DFT results

HSE06 gives Pt2Hf2Se7Te (#156) (remark: doubtful: the gap is so narrow that the bands may be crossed or inverted) a theoretical smallest direct gap of 1.044 eV.
PBEsol predicts that Pd2Fe5Cr (#139) (remark: doubtful) has an energy of formation of 0.05 eV per atom.
PBEsol+DMFT predicts that ZrV4S10 (#164) (on the lattice of Hf4ZrS10) has a theoretical band gap of 0.00 eV.
r2SCAN predicts that Ni6BBi2 (Fm-3m) has an energy of formation of 0.10 eV per atom.
HSE06 gives Ru7Ti2 (#69) (on the lattice of Ti2Al7) a theoretical band gap of 0.00 eV.
mBEEF gives D022 Pd3Nb (#139) (at 2 GPa) a density of states within about 0.2 eV of the Fermi level of 0.429 states/eV per atom and a mean Fermi velocity of 4.829 10⁵ m/s.
AK13 predicts that MnRbFrF5 (#47) has a theoretical band gap of 1.49 eV.
PBEsol predicts that Cs2KSnOF5 (I4mm) (-0.8% uniaxial strain along [110]) has a volume of 19.3 Å³ per atom.
PBEsol gives Ag3FrS2 (#164) a hole mass (harmonic mean over directions) of 0.553 m_e, a shear modulus (Hill average) of 7.49 GPa, a Young's modulus (Hill average) of 18.83 GPa, an elastic constant C11 of 34.53 GPa and an elastic constant C12 of 12.83 GPa.
vdW-DF2 predicts that TlTi2N (#160) (remark: doubtful: it includes the strain energy of another functional's geometry) has an energy of formation of -0.80 eV per atom.
WC gives Lu2Ca2O5 (#123) a theoretical band gap of 1.71 eV.
PBEsol predicts that an atomically thin sheet of SnSe has an ionization potential of 4.18 eV.
r2SCAN gives NbTaCrN3 (#156) a net moment of 0.39 μB per atom.
r2SCAN predicts that Au2Ag2Ga (P4/mbm) has a density of states within about 0.2 eV of the Fermi level of 0.301 states/eV per atom and an energy relative to the C2/c structure of 48.16 meV/atom.
GAM gives CaY2ZrO6 (R3) an energy of formation of -3.00 eV per atom.
OFR2 gives AgPt4Sr2Sb3 (#115) (-4.5% uniaxial strain along [001]) (remark: doubtful) an energy relative to the unstrained cell of 8.914 meV/atom.
r2SCAN predicts that Zr2GeAs3 (#115) has a density of 6.970 g/cm³, a mean distance to the nearest neighbour of 2.738 Å, a lattice constant a of 3.716 Å, a lattice constant c of 8.277 Å and a mean distance from the Zr site to its 9 nearest neighbours of 2.849 Å.
r2SCAN predicts that Zn4CuIr3 (#65) has a density of 13.96 g/cm³ and a mean distance to the nearest neighbour of 2.570 Å.
r2SCAN gives PbTh (#221) a density of 11.99 g/cm³, a mean distance to the nearest neighbour of 3.406 Å, a lattice constant a of 3.933 Å and a shortest distance from Pb to another atom of 3.406 Å. Measurements on PbTh (tetragonal, related to α-ThSi2, I41/amd) find a density of 12.51 g/cm³ (X-ray density, X-ray powder diffraction).
r2SCAN predicts that tetrataenite (FeNi) (+2.25% shear strain between [001] and [100]) has a density of states within about 0.2 eV of the Fermi level of 0.551 states/eV per atom, a mean Fermi velocity of 5.697 10⁵ m/s, a spin polarisation near the Fermi level of -55.80 % and a largest spin moment on one atom of 3.032 μB. Experimentally, unstrained Fe0.5Ni0.5 (alloy, Fm-3m) has an ordered moment of 2.54 μB (single crystal, for Fe, 300 K, disordered, neutron scattering).
PBEsol gives cubic GeTe (at 2 GPa) a volume of 24.8 Å³ per atom. As measured, GeTe (Fm-3m) at ambient pressure has a volume of 26.81 Å³/atom (diffraction).
HISS gives NbZr (#25) a density of states within about 0.2 eV of the Fermi level of 1.105 states/eV per atom.
MS2 gives BiCa2SbO6 (#148) a theoretical band gap of 2.75 eV.
LAK predicts that fergusonite TaYO4 (#15) (remark: doubtful: it includes the strain energy of another functional's geometry) has an energy relative to the P2/c structure of 1.84 meV/atom.
optPBE-vdW predicts that rock-salt BaO (#225) has a theoretical band gap of 2.16 eV. As measured, it has a band gap of 4.2 eV (single crystal).
PBEsol predicts that Cd7HgS6Se2 (#156) has an onset of strong absorption (10 per μm) of 2.368 eV, a reflectance at 589 nm of 23.06 %, a refractive index at 589 nm of 2.791, an extinction coefficient at 589 nm of 0.373, a refractive index at 193 nm of 2.205 and an extinction coefficient at 193 nm of 1.790.
PBEsol predicts that perovskite TaKO3 (+1% biaxial strain in the (110) plane, other dimensions held) has a mean electron mass of 0.39 electron masses. In the lab, unstrained TaKO3 (perovskite, Pm-3m) shows an electron mass of 0.8 m_e (density-of-states, Seebeck coefficient).
r2SCAN predicts that HfPd4In3 (R-3m) has a volume of 17.6 Å³ per atom.
PBEsol gives Fe2NbSr3O9 (#164) an energy of formation of -2.46 eV per atom.
GW (G0W0 from r2SCAN) gives HgAlInSe2Te2 (C2) a theoretical smallest direct gap of 1.867 eV.
PBEsol gives Ag3Co (#221) a theoretical band gap of 0.00 eV.
BEEF-vdW predicts that HfIn3Sc3Se8 (#166) has an elastic constant C13 of 16.77 GPa, an elastic constant C33 of 57.98 GPa, an elastic constant C44 of 17.90 GPa, a Poisson's ratio (Hill average) of 0.236, a longitudinal speed of sound in a polycrystal of 3.516 km/s and a transverse speed of sound in a polycrystal of 2.067 km/s.